DFT results

Task: estimate the r²SCAN result for Hg3Se2Te (P-3m1) (on the lattice of Pb3Se2Te).
Answer: DOS near EF (about ±0.2 eV) 0.613 states/eV per atom

Q: What does LDA give for Pd2Zn3 (P4/mmm)?
A: The atomic volume is 13 Å³/atom.

Q: What does MACE-MPA-0 (machine-learned potential) give for 2H-Au (+1.8% shear strain between [1-100] and [0001]) (remark: without LO-TO splitting)?
A: The ω_max(Γ) is 129 cm^-1.

Q: What does PBE give for L21 MnRu2Si (-1.5% biaxial strain in the (001) plane)?
A: The DOS near EF (about ±0.2 eV) is 0.557 states/eV per atom, the mean magnitude of the group velocity on the Fermi surface is 3.016 10⁵ m/s, the spin polarisation near the Fermi level is 95.01 % and the largest local magnetic moment (spin contribution) is 2.804 μ_B.

Q: What does SevenNet-l3i5 (machine-learned potential) give for AlB2-type TiB2?
A: The compression modulus is 252 GPa.
In experiments on it, the bulk modulus is 260 GPa (powder, high-pressure X-ray diffraction).

Task: estimate the r²SCAN result for NbWGe2Si2 (Cm).
Answer: DOS near EF (about ±0.2 eV) 0.253 states/eV per atom

Task: estimate the PBE result for rutile HfO2 (+1.2% biaxial strain in the (001) plane).
Answer: atomic volume 13 Å³/atom
As measured, unstrained HfO2 (P21/c) has a volume of 11.53 Å³/atom (diffraction).

Task: estimate the PBE0@PBE result for InAlPAs (Pmm2) (-3% biaxial strain in the (001) plane).
Answer: calculated band gap 2.2 eV

Task: estimate the PET-MAD-S 1.6 (machine-learned potential) result for ordered Na0.75Li0.25I (R-3m) (remark: without LO-TO splitting).
Answer: ω_max(Γ) 253 cm^-1

Task: estimate the PBEsol result for δ-WN (+1% biaxial strain in the (0001) plane).
Answer: DOS near EF (about ±0.2 eV) 0.492 states/eV per atom, mean magnitude of the group velocity on the Fermi surface 7.258 10⁵ m/s, E_strained − E_unstrained 4.294 meV per atom and mean biaxial stress (tension positive) 6.651 GPa

Task: estimate the optB88-vdW result for WMoC (R3m).
Answer: atomic volume 13 Å³/atom

Task: estimate the PBEsol result for rocksalt SnS (Fm-3m) (+2% biaxial strain in the (001) plane, other dimensions held).
Answer: E_strained − E_unstrained 8.553 meV per atom and mean biaxial stress (tension positive) 3.007 GPa

Q: What does PBE+D3(BJ) give for ZnSiO3 (Cm) (remark: doubtful: it includes the strain energy of another functional's geometry)?
A: The E_f is -2.0 eV/atom.
Experiment gives ZnSiO3 (orthorhombic, Pbca) a formation enthalpy of -1232 kJ/mol.

Task: estimate the PBE result for bcc Fe (Im-3m).
Answer: elastic-constant Debye temperature TD 487.6 K
Experiment gives it a Debye temperature of 470 K (compiled low-temperature limit).

Task: estimate the PBEsol result for TaNbSi2 (R-3m) (at 5 GPa).
Answer: calculated band gap 0.0 eV

Q: What does PBEsol give for ordered GaP0.75As0.25 (Amm2) (+1.5% uniaxial strain along [100]) (remark: without LO-TO splitting)?
A: The ω_max(Γ) is 354 cm^-1.